DFT results

Calculations on the (100) intermetallic LaRhNiAl2 surface in P4/nmm (thickness t = 4.3 Å) with r2SCAN+rVV10 yield a density of states within about 0.2 eV of the Fermi level of 0.548 states/eV per atom. With PET-OMat-S (machine-learned potential), we obtain for Mo incorporated on the W sublattice (Mo_W) in WVGeSi3 in Amm2 (1 of 6 replaced) a substitution energy of -0.47 eV. With PBEsol, we obtain for vacancy-ordered double perovskite PdRb2Br6 a volume of 30.5 Å³ per atom. As measured, it has a volume of 27.94 Å³/atom (diffraction). With PBEsol, we obtain for a (001) film of TaPt2 (about 8 Å thick ({11-20} on the underlying hexagonal axes), with V for the outermost Ta) a density of states within about 0.2 eV of the Fermi level of 0.697 states/eV per atom. Calculations on Rh incorporated on the Sn sublattice (Rh_Sn) in A15 SnV3 (1 of 8 replaced) with vdW-DF2 yield a density of states within about 0.4 eV of the Fermi level of 1.284 states/eV per atom. With PBEsol, we obtain for a neutral Rh-on-Hf antisite defect (Rh_Hf) in intermetallic Hf3Rh2Al3 in P-62m (periodic cell with 24 atoms) a density of states within about 0.4 eV of the Fermi level of 0.540 states/eV per atom. Calculations on VMoO5 (vanadium molybdenum oxide) in Cm with PBEsol yield a density of states within about 0.4 eV of the Fermi level of 0.270 states/eV per atom. With MACE-MPA-0 (machine-learned potential), we obtain for the (110) intermetallic FePtCu surface in Imm2 (thickness t = 8.6 Å) a surface energy of 1.47 J/m². Calculations on Nb incorporated on the Ta sublattice (Nb_Ta) (site 4 of 4) in a sheet of Ta4WSe10 (tantalum tungsten selenide) (1 of 8 replaced) with vdW-DF2 yield a work function of 5.71 eV. Calculations on the (010) intermetallic VCo5 surface in Cmmm (thickness t = 10.5 Å) with PBEsol+DMFT yield a computed band gap of 0.00 eV. With HSE03, we obtain for a neutral Sc monovacancy (V_Sc) (next to 3 C) in Sc8C3N in R-3m (periodic cell with 24 atoms) a density of states within about 0.4 eV of the Fermi level of 0.486 states/eV per atom. With PBEsol, we obtain for the (100) intermetallic Co4Pt4Ni surface in I4/mmm (thickness t = 7.9 Å) a surface energy of 2.54 J/m². Calculations on a neutral Hf monovacancy (V_Hf) in Hf3Ni4Si2 (hafnium nickel silicide) in P31m (pure-element reservoirs, 27-atom supercell) with GAM yield a defect formation energy of 5.13 eV. Calculations on intermetallic Y2ScIn2 in P4/mbm with PET-MAD-S 1.6 (machine-learned potential) yield an energy of formation of -0.56 eV per atom. Calculations on ZrAu2 in I4/mmm with r2SCAN yield a lattice constant a of 3.578 Å, a lattice constant c of 8.791 Å, a density of 14.32 g/cm³, a mean distance to the nearest neighbour of 2.913 Å and a shortest distance between two atoms of 2.911 Å. When it is measured, a = 3.544, c = 8.732 Å (MoSi2 type). With r2SCAN, we obtain for Ta5VSi2 (tantalum vanadium silicide) in P-4m2 a density of states within about 0.4 eV of the Fermi level of 0.953 states/eV per atom, a shear modulus (Hill average) of 75.96 GPa, a Young's modulus (Hill average) of 202.8 GPa, a Poisson's ratio (Hill average) of 0.335, a longitudinal speed of sound in a polycrystal of 4.831 km/s and a transverse speed of sound in a polycrystal of 2.406 km/s.